Simulation summary

Formula & Symmetry & System & lab value & Theory & Remark & Result \\
\hline
Mn2ZnTe3 & P-3m1 & -1.5% uniaxial strain along [0001] & - & LDA & - & magnetic moment 1.23 μB per atom \\
Ge2Si4Ta2W & C2, no. 5 & - & - & MACE-MPA-0 (machine-learned potential) & - & modulus of rigidity (Hill average) 145.5 GPa; Hill Young's modulus E_H 362.3 GPa; Poisson's ratio (Voigt–Reuss–Hill average) 0.245; longitudinal sound velocity v_l (polycrystalline) 6.503 km s⁻¹; aggregate shear-wave velocity V_S 3.781 km s⁻¹; θ_D from elastic constants 511.5 K \\
LiPd3 & Pm-3m & on the lattice of LiAu3 & - & GGA-PBEsol & - & DOS near E_F (about ±0.2 eV) 1.095 states/eV per atom; Fermi-surface average of v_F 2.828 10⁵ m/s; unscreened plasma energy averaged over polarisation directions 4.990 eV; direction-averaged resistivity scaling figure of merit (ρ_0λ) 8.124 10⁻¹⁶ Ω m² \\
EuMnO2 & R-3m & - & - & r2SCAN+rVV10 & not the ground state; doubtful & DOS near E_F (about ±0.2 eV) 0.606 states/eV per atom; spin polarisation in the vicinity of the Fermi level 65.69 % \\
cubic PbZrO3 & Pm-3m & - & - & LDA & - & calculated min. direct gap 2.331 eV \\
MgZnO2 & P3m1 & -0.75% biaxial strain in the (0001) plane & - & PET-OMAD-S (machine-learned potential) & - & volume 11.8 Å3/atom \\
O2Ti & P6222, no. 180 & (10-10)-plane biaxial strain: +2% & unstrained O2Ti (P42/mnm): volume = 10.41 Å³/atom (diffraction) & GFN1-xTB (tight binding) & - & volume 17.3 Å3/atom \\
6H-ZnS & P63mc & -4.5% biaxial strain in the (0001) plane & unstrained ZnS (6H, P63mc): band gap = 3.84 eV & GGA-PBEsol & - & calculated bandgap energy 1.86 eV \\
B4Mo & Immm, no. 71 & (001)-plane biaxial strain: +2% & - & GGA-PBEsol & - & DOS near E_F (about ±0.2 eV) 0.094 states/eV per atom; E_strained − E_unstrained 13.04 meV per atom; average in-plane normal stress (+ tensile, − compressive) 12.02 GPa \\
ordered In0.5Ga0.5N & P3m1, no. 156 & - & In0.5Ga0.5N (alloy, wurtzite, P63mc): band gap = 1.75 eV (film, 295 K, optical absorption) & HSE & - & calculated min. direct gap 1.261 eV \\
In2La & Imma, no. 74 & - & - & r²SCAN & - & formation energy per atom -0.67 eV per atom \\
F3FeNa & Cmcm, no. 63 & NM calculation & F3FeNa (Cmcm): a = 3.138, b = 10.209, c = 7.459 Å (on the paper's own axes) & GGA-PBEsol & doubtful & unit cell dimension a 3.000 Å \\